Task: estimate the r²SCAN result for InYBa3Sb4 (No. 62).
Answer: average volume per atom 38 A^3/atom

Task: estimate the r²SCAN+U result for VLiP2O7 (No. 5).
Answer: formation enthalpy -2.6 eV/atom

Q: What does r²SCAN+rVV10 give for ordered Sb2Se2.5S0.5 (No. 11)?
A: The average volume per atom is 27 A^3/atom.

Task: estimate the r²SCAN+rVV10 result for the (10-11) surface of ScZrS2 (P63/mmc).
Answer: vacuum work function 3.9 eV

Q: What does r²SCAN+rVV10 give for Ni2SeS (R3m)?
A: The formation enthalpy is -0.4 eV/atom.

Q: What does r²SCAN+rVV10 give for CoNiMgCuSe4 (No. 160)?
A: The computed band gap E_g is 0.0 eV.

Q: What does PBEsol+DMFT at 600 K with a fixed double counting give for Fe3N2S (No. 44) (double counting: fixed, bands: pbesol, kelvin: 600)?
A: The DMFT magnetic-ion character of the band-edge states (lesser of the two edge values, 0 if there is no gap or a broad band defines it) is 0.00 % and the average long-lived magnetic moment of the Fe atoms from DMFT is 1.64 μ_B.

Task: estimate the r²SCAN result for orthorhombic NbO5P.
Answer: clamped-ion permittivity ε_∞ computed with the r2SCAN functional 3.84

Q: What does r²SCAN give for a (11-20) slab of Sc2Ag3LaO6 (No. 193)?
A: The surface formation energy is 0.7 J/m².

Q: What does r²SCAN give for a (1 0 -1) slab of Tc4Li2O9 (No. 15)?
A: The surface formation energy is 1.5 J/m².

In the lab, Sr2Mn2O5 (Pbam) shows a volume of 12.58 Å³/atom (diffraction).
Task: estimate the r²SCAN+U result for Sr2Mn2O5 (Pbam).
Answer: average volume per atom 13 A^3/atom

Q: What does r²SCAN give for GaV (No. 123)?
A: The maximum on-site magnetic moment is 1.75 μ_B, the magnetisation μ_0M is 0.00 T and the magnitude of the spin polarisation of the Fermi-level density of states is 0.00 %.

Q: What does GGA-PBEsol give for a (3 3 1) slab of L21 SnTiCo2?
A: The vacuum work function is 3.9 eV.

Q: What does r²SCAN+rVV10 give for V4SiAs4 (No. 26)?
A: The net spin moment is 0.0 Bohr magnetons per atom.

Q: What does r²SCAN give for Ga5CaSi3 (No. 11)?
A: The D_calc is 4.27 g/cm^3, the formation energy with respect to competing phases is 36 meV/atom, the E_coh is 3.56 eV/atom and the electronic DOS g(E_F) is 0.06 per eV per atom.

Task: estimate the r²SCAN result for In2Ga3N5 (P3m1).
Answer: D_calc 6.49 g/cm^3, formation energy with respect to competing phases 81 meV/atom and E_coh 4.08 eV/atom

Task: estimate the r²SCAN+rVV10 result for SbAsSe4 (No. 8).
Answer: D_calc 5.17 g/cm^3, formation energy with respect to competing phases 39 meV/atom and E_coh 2.92 eV/atom

Task: estimate the GGA-PBEsol result for a (1 1 0) slab of Zn5Ni8Hf3 (No. 221) (spin polarization neglected).
Answer: surface formation energy 1.8 J/m²

Q: What does r²SCAN give for ScB (R-3m)?
A: The average volume per atom is 14 A^3/atom.

Q: What does r²SCAN+U give for Ti2Fe3Li5O10 (No. 1)?
A: The D_calc is 4.12 g/cm^3 and the formation energy with respect to competing phases is 23 meV/atom.

Task: estimate the r²SCANh result for Cs2KCr3H12 (Pmna) (remark: the magnetic order is undecided).
Answer: net spin moment 0.2 Bohr magnetons per atom

Task: estimate the r²SCAN+rVV10 result for SnNiSb2S6 (No. 14) (spin polarization neglected).
Answer: formation enthalpy -0.3 eV/atom

Q: What does r²SCAN+rVV10 give for AgCaSb (No. 62)?
A: The net spin moment is 0.0 Bohr magnetons per atom.

Q: What does r²SCAN give for a (02-21) slab of GaFe3TiHf (No. 160)?
A: The surface formation energy is 2.4 J/m².